DFT results

Within evGW@r²SCAN, FeSi-type RuGe (under uniaxial strain of +1% in the [111] direction) (remark: doubtful) is found to have a computed band gap E_g of 0.30 eV. When unstrained RuGe (B20 cubic, P213) is measured, the band gap is 0.15 eV (ceramic, electrical resistivity). orthorhombic ordered Ta0.5Nb0.5Au4 (space group Cmmm) was studied in HISS, where its computed band gap E_g equals 0.00 eV. Within HSE06, rhombohedral ordered Mg0.5Hg0.5S (space group R-3m) is found to have a computed band gap E_g of 2.61 eV. Within r²SCAN+D3(BJ)-ATM, hexagonal ordered Ba0.5Ca0.5S (space group P6_3/mmc) is found to have a computed band gap E_g of 2.41 eV. monoclinic Mo3S2SeTe3 (space group Cm) was studied in LDA, where its computed band gap E_g equals 0.65 eV. Within HISS, alpha′-InAg3 (space group Pm-3m) is found to have a computed band gap E_g of 0.00 eV. orthorhombic ordered In0.6Al0.4P (space group Imm2) was studied in LDA, where its computed band gap E_g equals 1.20 eV. Measurements on In0.6Al0.4P (alloy, P63mc) find a band gap of 2.23 eV (nanostructure, 300 K, photoluminescence). monoclinic BiK3Se4 (space group C2/m) (at the lattice parameters of Ag3BiSe4) was studied in HSE06, where its computed band gap E_g equals 0.00 eV. Within HSE06, hexagonal Cu6AuSi (space group P-6m2) is found to have a computed band gap E_g of 0.00 eV. orthorhombic MgCs2I3Cl (space group Immm) was studied in HSE06, where its computed band gap E_g equals 4.14 eV. Within HISS+SOC, tetragonal ZnTiMg (space group P4/nmm) is found to have a computed band gap E_g of 0.00 eV. Within HSEsol+SOC, monoclinic germanium ditelluride (GeTe2) (space group P2_1/c) is found to have a computed band gap E_g of 0.32 eV. Experimentally, GeTe2 (phase not stated) has an optical gap of 0.82 eV (film, annealed at 100 °C, partly crystallised, Tauc plot). monoclinic BiPbO2F (space group P2_1/m) was studied in TASK, where its computed band gap E_g equals 3.72 eV. Within rMGGAC, tetragonal silver aluminium selenide (AgAlSe2) (space group P-4m2) is found to have a computed band gap E_g of 1.99 eV. Measurements on AgAlSe2 (I-42d) find a band gap of 2.55 eV. Within HISS, trigonal GaTl2LiF6 (space group P-3m1) is found to have a computed band gap E_g of 6.53 eV. Within vdW-DF2, cubic RuLuRbH6 (space group F-43m) is found to have a computed band gap E_g of 2.16 eV.